Calculated properties

MoAl5 (P6322) by DFT (r2SCAN) -> a-axis lattice constant 4.874 angstrom, lattice constant c 8.826 angstrom [measured: a = 4.912, c = 8.86 Å (diffraction)]
AgSb$_3$ (R-3m) by DFT (r2SCAN) -> a-axis lattice constant 4.208 angstrom, lattice constant c 20.59 angstrom
MgZn$_2$SSe$_2$ (Imm2), substitutional Cl on the Se site (Cl$_\text{Se}$) (next to 4 Zn), substitution level 1/10 by DFT (r2SCAN) -> a-axis lattice constant 4.032 angstrom, unit-cell parameter b 4.024 angstrom, lattice constant c 17.09 angstrom, mean dopant–neighbour distance over the 4 closest atoms 2.611 angstrom, lattice volume change on a per-atom basis 1.625 %
ZrWC$_2$ (P3), substitutional vanadium on the Zr site (6-fold site), substitution level 1/9 by DFT (r2SCAN) -> a-axis lattice constant 5.364 angstrom, lattice constant c 5.934 angstrom, mean dopant–neighbour distance over the 6 closest atoms 2.157 angstrom, lattice volume change on a per-atom basis -1.747 %
high-pressure δ-V$_2$O$_5$ by DFT (r2SCAN) -> a-axis lattice constant 11.85 angstrom, unit-cell parameter b 4.647 angstrom, lattice constant c 5.343 angstrom, conventional unit cell angle β 103.8 deg [measured: a = 11.972, b = 4.702, c = 5.325 Å (powder, X-ray diffraction, on the paper's own axes)]
In$_6$NP$_4$As (R3), substitutional S on the P site (S$_\text{P}$) (site 2 of 2), substitution level 1/8 by DFT (r2SCAN) -> a-axis lattice constant 7.116 angstrom, lattice constant c 20.02 angstrom, mean dopant–neighbour distance over the 4 closest atoms 2.652 angstrom, lattice volume change on a per-atom basis 1.229 %
Pt<sub>6</sub>WV (P-6m2) by DFT (r2SCAN) -> a-axis lattice constant 5.493 angstrom, lattice constant c 4.585 angstrom
Heusler MnRu$_2$Ga by DFT (r2SCAN) (remark: not the ground state) -> a-axis lattice constant 5.961 angstrom [measured: a = 5.992 Å (L21, 298 K)]
RuAl$_2$ (I4/mmm), substitutional Pd on the Al site (Pd$_\text{Al}$), substitution level 1/18 by DFT (r2SCAN) -> a-axis lattice constant 3.085 angstrom, lattice constant c 8.718 angstrom, mean dopant–neighbour distance over the 14 closest atoms 2.825 angstrom, lattice volume change on a per-atom basis 0.880 %
Nb$_4$Mo$_3$Rh (Pmmm) by DFT (r2SCAN) -> a-axis lattice constant 3.219 angstrom, unit-cell parameter b 4.548 angstrom, lattice constant c 9.011 angstrom
Zr2Mo2C3 (R3m) by DFT (r2SCAN) -> a-axis lattice constant 3.190 angstrom, lattice constant c 30.64 angstrom, density 7.572 g/cm³, average distance from each atom to its closest neighbor 2.192 angstrom, shortest interatomic distance 2.087 angstrom
ZrPt$_3$S$_2$Se$_6$ (P3m1) by r2SCAN+D3(BJ) -> a-axis lattice constant 3.692 angstrom, lattice constant c 21.57 angstrom